Calculated properties

At the MACE-MPA-0 (machine-learned potential) level, Ba₂ScBiO₆ (space group Fm3̄m) shows a ΔEf of -2.56 eV per atom.
Experimentally, Rh2Sb (Pnma) has a volume of 15.89 Å³/atom (diffraction). At the BEEF-vdW level, Rh₂Sb (space group Fm3̄m) shows an average volume per atom of 18.6 A^3/atom.
At the r²SCAN level, K₄SeTe (space group R3̄m) (remark: doubtful: two programs disagree under PBEsol) shows a mh* (harmonic average over directions) of 2.270 m0.
At the GGA-PBEsol level, CsRbTe (space group P4/nmm) ((001)-plane biaxial strain: -1.5%) shows a calculated lowest direct bandgap of 1.905 eV.
According to B3LYP+SOC, LuIrF6 (space group R-3) has a calculated lowest direct bandgap of 4.355 eV.
According to PET-OMat-S+D3(BJ) (machine-learned potential), RbIrSe₂ (space group R3̄m) has a bulk modulus B0 of 59 GPa.
At the BEEF-vdW level, InAlCl₆ (space group C2) shows an electron band mass of 0.91 m0.
According to PET-OMAD-S (machine-learned potential), In5P4As (space group I-4m2) has a ΔEf of -0.20 eV per atom.
At the PET-OMat-S (machine-learned potential) level, In6PAs4Sb (space group P3m1) shows a ΔEf of -0.19 eV per atom.
According to GW (G₀W₀@r²SCAN), Mg₂HfTiO₆ (space group R3) has a calculated energy band gap of 5.98 eV.
According to SevenNet-l3i5 (machine-learned potential), cubic antiperovskite Sr₃SiO has a ΔEf of -1.30 eV per atom.
At the AM05 level, Ba3Ca3Bi2SbH3 (space group R32) shows a ΔEf of -0.76 eV per atom.